Computed values

crystal  symmetry  theory  calculated bandgap energy [eV]  experiment
KHg(OCN)$_3$  Pnma  HSE06 hybrid DFT  4.8  -
C$_{12}$H$_{20}$N$_{10}$O$_6$Zn  P$\bar{1}$  HSE06 hybrid DFT  4.6  -
pseudowollastonite-type SrGeO3  C2/c  GW (G0W0@r2SCAN)  6.4  band gap = 5.2 eV (optical transmission)
CoRh2PtAl4  R-3m  r2SCAN meta-GGA  0.0  -
V6(P3O10)(P2O7)2  P21/m  HSE06 hybrid DFT  0.0  -
CuMg$_2$TeO$_6$  P1  HSE06 hybrid DFT  3.8  -
KCaFeBr$_5$  C2/c  r2SCAN+U+rVV10  3.0  -
RaSr$_2$As$_2$  P$\bar{3}$m1  HSE06 hybrid DFT  2.0  -
AgSbOS  P2$_1$  HSE06 hybrid DFT  1.4  -
Ca$_2$LaGeN  P4/mmm  HSE06 hybrid DFT  0.0  -
Rb$_2$GeSe$_3$  P$\bar{1}$  r2SCAN+rVV10  1.9  -
Mn$_3$Pd$_4$Zn  I4/mmm  r2SCAN meta-GGA  0.0  -
Pd$_2$SnGe  Pmn2$_1$  HSE06 hybrid DFT  0.0  -
AgHg3SbO6  R-3c  HSE06 hybrid DFT  2.1  -
CsMoBr6  C2/c  HSE06 hybrid DFT  0.9  -
Rb$_3$AgF$_6$  P2$_1$/c  r2SCAN meta-GGA  1.5  -